Computed values

## CsTa2O5H in I41md
a learned potential, harmonic, on a structure that the potential relaxed and DFT didn't results
MLIP-predicted lowest ω_opt(Γ) (< 0 if imaginary): 43 cm-1
highest Γ-point phonon frequency without LO-TO splitting (machine-learning potential): 1558 cm-1
phonon ω_min over cell-doubling q (ML potential, < 0 if imaginary): 31 cm-1
frequency of the most unstable phonon mode with a machine-learned interatomic potential (negative, or 0 if all modes are stable): 0 cm-1
highest phonon wavenumber calculated with a machine-learning force field: 1627 cm-1
average vibrational frequency calculated with a machine-learned force field: 413 cm-1

## potassium borofluoride (KBF4) in I-42m
a learned potential, harmonic, on a structure that the potential relaxed and DFT didn't results
MLIP-predicted lowest ω_opt(Γ) (< 0 if imaginary): 64 cm-1
highest Γ-point phonon frequency without LO-TO splitting (machine-learning potential): 1077 cm-1
phonon ω_min over cell-doubling q (ML potential, < 0 if imaginary): -18 cm-1
frequency of the most unstable phonon mode with a machine-learned interatomic potential (negative, or 0 if all modes are stable): -18 cm-1
highest phonon wavenumber calculated with a machine-learning force field: 1164 cm-1

## HfRuSn in P-62m, element: Sn
a learned potential, harmonic, on a structure that the potential relaxed and DFT didn't results
MLIP-predicted lowest ω_opt(Γ) (< 0 if imaginary): 84 cm-1
highest Γ-point phonon frequency without LO-TO splitting (machine-learning potential): 229 cm-1
phonon ω_min over cell-doubling q (ML potential, < 0 if imaginary): 56 cm-1
frequency of the most unstable phonon mode with a machine-learned interatomic potential (negative, or 0 if all modes are stable): 0 cm-1
highest phonon wavenumber calculated with a machine-learning force field: 239 cm-1
average vibrational frequency calculated with a machine-learned force field: 145 cm-1

## HgInGa3 in I4mm
a learned potential, harmonic, on a structure that the potential relaxed and DFT didn't results
MLIP-predicted lowest ω_opt(Γ) (< 0 if imaginary): -4 cm-1
highest Γ-point phonon frequency without LO-TO splitting (machine-learning potential): 194 cm-1
phonon ω_min over cell-doubling q (ML potential, < 0 if imaginary): -9 cm-1
frequency of the most unstable phonon mode with a machine-learned interatomic potential (negative, or 0 if all modes are stable): -13 cm-1
highest phonon wavenumber calculated with a machine-learning force field: 217 cm-1

## ScRh4Be6 in P-6m2
a learned potential, harmonic, on a structure that the potential relaxed and DFT didn't results
MLIP-predicted lowest ω_opt(Γ) (< 0 if imaginary): -180 cm-1
highest Γ-point phonon frequency without LO-TO splitting (machine-learning potential): 609 cm-1
phonon ω_min over cell-doubling q (ML potential, < 0 if imaginary): -146 cm-1
frequency of the most unstable phonon mode with a machine-learned interatomic potential (negative, or 0 if all modes are stable): -180 cm-1
highest phonon wavenumber calculated with a machine-learning force field: 609 cm-1

## BeZr2Te2 in I4/mmm
PET-MAD, harmonic (on a structure that the potential relaxed and DFT didn't) results
MLIP-predicted lowest ω_opt(Γ) (< 0 if imaginary): 23 cm-1
highest Γ-point phonon frequency without LO-TO splitting (machine-learning potential): 311 cm-1
phonon ω_min over cell-doubling q (ML potential, < 0 if imaginary): 8 cm-1
frequency of the most unstable phonon mode with a machine-learned interatomic potential (negative, or 0 if all modes are stable): 0 cm-1
highest phonon wavenumber calculated with a machine-learning force field: 326 cm-1
average vibrational frequency calculated with a machine-learned force field: 160 cm-1

## YCu2Au3 in P6/mmm
PET-MAD, harmonic, on a structure that the potential relaxed and DFT didn't results
MLIP-predicted lowest ω_opt(Γ) (< 0 if imaginary): -29 cm-1
highest Γ-point phonon frequency without LO-TO splitting (machine-learning potential): 246 cm-1
phonon ω_min over cell-doubling q (ML potential, < 0 if imaginary): -37 cm-1
frequency of the most unstable phonon mode with a machine-learned interatomic potential (negative, or 0 if all modes are stable): -37 cm-1
highest phonon wavenumber calculated with a machine-learning force field: 260 cm-1

## Rb2BaO2 in P-3m1, element: Ba
PET-MAD, harmonic (on a structure that the potential relaxed and DFT didn't) results
MLIP-predicted lowest ω_opt(Γ) (< 0 if imaginary): 60 cm-1
highest Γ-point phonon frequency without LO-TO splitting (machine-learning potential): 339 cm-1
phonon ω_min over cell-doubling q (ML potential, < 0 if imaginary): 21 cm-1
frequency of the most unstable phonon mode with a machine-learned interatomic potential (negative, or 0 if all modes are stable): 0 cm-1
highest phonon wavenumber calculated with a machine-learning force field: 366 cm-1
average vibrational frequency calculated with a machine-learned force field: 146 cm-1

## Zr4V3P5O28 in R-3
a learned potential, harmonic, on a structure that the potential relaxed and DFT didn't results
MLIP-predicted lowest ω_opt(Γ) (< 0 if imaginary): -29 cm-1
highest Γ-point phonon frequency without LO-TO splitting (machine-learning potential): 1245 cm-1
frequency of the most unstable phonon mode with a machine-learned interatomic potential (negative, or 0 if all modes are stable): -29 cm-1
highest phonon wavenumber calculated with a machine-learning force field: 1245 cm-1

## YCI in C2/m
PET-MAD, harmonic (on a structure that the potential relaxed and DFT didn't) results
MLIP-predicted lowest ω_opt(Γ) (< 0 if imaginary): 58 cm-1
highest Γ-point phonon frequency without LO-TO splitting (machine-learning potential): 1524 cm-1
phonon ω_min over cell-doubling q (ML potential, < 0 if imaginary): 14 cm-1
frequency of the most unstable phonon mode with a machine-learned interatomic potential (negative, or 0 if all modes are stable): 0 cm-1
highest phonon wavenumber calculated with a machine-learning force field: 1524 cm-1
average vibrational frequency calculated with a machine-learned force field: 262 cm-1
observed: highest zone-centre phonon = 1588 cm⁻¹ (Raman)

## Hg5O in R-3m
a learned potential, harmonic, on a structure that the potential relaxed and DFT didn't results
MLIP-predicted lowest ω_opt(Γ) (< 0 if imaginary): -10 cm-1
highest Γ-point phonon frequency without LO-TO splitting (machine-learning potential): 270 cm-1
phonon ω_min over cell-doubling q (ML potential, < 0 if imaginary): -6 cm-1
frequency of the most unstable phonon mode with a machine-learned interatomic potential (negative, or 0 if all modes are stable): -10 cm-1
highest phonon wavenumber calculated with a machine-learning force field: 296 cm-1

## Ba3SnO in P63/m, element: Ba
PET-OMAD, harmonic, on a structure that the potential relaxed and DFT didn't results
MLIP-predicted lowest ω_opt(Γ) (< 0 if imaginary): 36 cm-1
highest Γ-point phonon frequency without LO-TO splitting (machine-learning potential): 337 cm-1
phonon ω_min over cell-doubling q (ML potential, < 0 if imaginary): 18 cm-1
frequency of the most unstable phonon mode with a machine-learned interatomic potential (negative, or 0 if all modes are stable): 0 cm-1
highest phonon wavenumber calculated with a machine-learning force field: 340 cm-1
average vibrational frequency calculated with a machine-learned force field: 106 cm-1